Crystal, Space group, Case, experiment, Functional, Result
AlB2-type hafnium diboride, -, +3% uniaxial strain parallel to [11-20], unstrained HfB2 (P6/mmm): volume = 9.90 Å³/atom (diffraction), PET-OMAD-S (machine-learned potential), volume 9.9 Å³/atom
Li2Cu, P4/mmm, on the lattice of Ag2Cu, -, r²SCAN, "resistivity times mean free path, ρλ (along c) 13.77 10⁻¹⁶ Ω m²"
rhombohedral barium bismuthate, -, biaxially strained by +1.5% in the (11-20) plane, unstrained BaBiO3 (R-3): volume = 16.58 Å³/atom (diffraction), r²SCAN, volume 16.8 Å³/atom
rhombohedral barium titanate, R3m, -, "BaTiO3 (tetragonal, P4mm): smallest direct gap = 3.05 eV (single crystal, 298 K, from k^2 extrapolation, optical absorption edge)", HISS, calculated smallest direct gap 5.049 eV